Benchmark for C18H15Cl6NO5 (P1)

Volume: calculated: r2SCAN+rVV10 11.27 Å³/atom | measured: 11.86 Å³/atom (298 K, diffraction)